trigonal Cu2MgSiO4 in P-3m1 | SevenNet-l3i5 (machine-learned potential) (remark: without LO-TO splitting) | highest Γ-point phonon frequency 762 cm-1
orthorhombic KBiHf2O6 in Pmm2 | MACE-MPA-0 (machine-learned potential) (remark: without LO-TO splitting) | highest Γ-point phonon frequency 733 cm-1
cubic ordered AlSb0.25P0.75 in P-43m, +2% uniaxial strain along [001] | AM05 (remark: without LO-TO splitting) | highest Γ-point phonon frequency 400 cm-1
rhombohedral NaBrF2 in R-3m | PBEsol+D3(BJ) (remark: without LO-TO splitting) | highest Γ-point phonon frequency 490 cm-1
SnO2 in P6222 | r²SCAN (remark: without LO-TO splitting) | highest Γ-point phonon frequency 923 cm-1 [measured: SnO2 (rutile, P42/mnm): highest zone-centre phonon 776 cm⁻¹ (single crystal, B2g, Raman)]
hexagonal NbP in P6_3/mmc | MACE-MPA-0 (machine-learned potential) (remark: without LO-TO splitting) | highest Γ-point phonon frequency 357 cm-1 [measured: NbP (non-centrosymmetric body-centred tetragonal (NbAs type), I41md): highest zone-centre phonon 389.2 cm⁻¹ (single crystal, 300 K, polarized micro-Raman)]
Li4NiF7 in F-43m | SevenNet-0 (machine-learned potential) (remark: without LO-TO splitting) | highest Γ-point phonon frequency 545 cm-1
4H-Ge, -1.5% biaxial strain in the (0001) plane | Tersoff (force field) (remark: without LO-TO splitting) | highest Γ-point phonon frequency 343 cm-1 [measured: unstrained Ge (diamond cubic, Fd-3m): highest zone-centre phonon 300.5 cm⁻¹ (300 K, micro-Raman spectroscopy)]
rhombohedral MnTi2HfO6 in R3 | PET-OMat-S (machine-learned potential) (remark: without LO-TO splitting) | highest Γ-point phonon frequency 562 cm-1
tetragonal CsO2 in I4/mmm, +2% biaxial strain in the (001) plane | GGA-PBEsol (remark: without LO-TO splitting) | highest Γ-point phonon frequency 1191 cm-1 [measured: unstrained CsO2 (I4/mmm): highest zone-centre phonon 1137 cm⁻¹ (300 K, Raman)]
HgSO4 in F-43m | PBEsol+U (remark: without LO-TO splitting) | highest Γ-point phonon frequency 1088 cm-1
Al4SbAs3 in P-43m | PET-OMAD-S (machine-learned potential) (remark: without LO-TO splitting) | highest Γ-point phonon frequency 375 cm-1
AlB2-type NbB2, -2% uniaxial strain along [0001] | SevenNet-l3i5 (machine-learned potential) (remark: without LO-TO splitting) | highest Γ-point phonon frequency 780 cm-1
corundum-type Ga2O3, +1% biaxial strain in the (0001) plane | GGA-PBEsol (remark: without LO-TO splitting) | highest Γ-point phonon frequency 656 cm-1 [measured: Ga2O3 (corundum, R-3c): highest zone-centre phonon 686.7 cm⁻¹ (film, Raman scattering)]
rhombohedral YSc2Al2N5 in R3m | PET-OMat-S (machine-learned potential) (remark: without LO-TO splitting) | highest Γ-point phonon frequency 690 cm-1
CdCl2, nanosheet, +3% uniaxial strain in its plane, at right angles to a shortest lattice vector | LDA (remark: without LO-TO splitting) | highest Γ-point phonon frequency 237 cm-1